vacancy-ordered double perovskite rubidium hexaiodoplatinate was studied in r2SCAN+rVV10, where its theoretical least direct gap with spin-orbit coupling equals 0.55 eV. As measured, Rb2PtI6 (Fm-3m) has a band gap of 1.33 eV (powder).
trigonal CuIr2Mg6 [P-3m1, No. 164] was studied in r2SCAN meta-GGA, where its colour CIELAB (L*) equals 78, its colour CIELAB (a*) equals 2, its colour CIELAB (b*) equals -1 and its colour CIELAB (C*) equals 2.
monoclinic InPtLa3 [P21/m, No. 11] was studied in r2SCAN meta-GGA, where its resistivity times mean free path along worst axis equals 30.9 ×10⁻¹⁶ Ω m² and its spin polarisation of current equals 8 %.
Sc2Pd6B [R-3m] was studied in r2SCAN meta-GGA, where its reflectance (450 nm) equals 58 %, its reflectance (550 nm) equals 59 %, its reflectance (633 nm) equals 55 % and its reflectance (650 nm) equals 54 %.
CsTlCrCl6 [P312] was studied in r2SCAN+U+rVV10, where its effective density of valence states at 300 K equals 1.1e+21 per cm³, its distance to the next valence band of its spin equals 1.57 eV and its distance to the valence top of the other spin equals 1.39 eV.
Within r2SCAN with spin–orbit coupling, trigonal Na2KCl3 [P-3m1, No. 164] is found to have a valence spin splitting of 0.00 meV, a valence spin splitting coefficient α of 0.00 eV Å, a conduction spin splitting of 0.00 meV and a conduction spin splitting coefficient α of 0.00 eV Å.
Ca2Ag3GaSn4 [P-4m2] was studied in r2SCAN meta-GGA, where its states at the Fermi level per eV per atom of its element (Ca 3d) equals 0.17, its states at the Fermi level per eV per atom of its element (Ag 4d) equals 0.047, its states at the Fermi level per eV per atom of its element (Ga 4s) equals 0.069, its states at the Fermi level per eV per atom of its element (Ga 4p) equals 0.064, its states at the Fermi level per eV per atom of its element (Sn 5s) equals 0.046 and its states at the Fermi level per eV per atom of its element (Sn 5p) equals 0.30.
monoclinic HoNd2Cs3O6 [C2/m, No. 12] was studied in r2SCAN meta-GGA, where its distance to the next valence band equals 0.00 eV.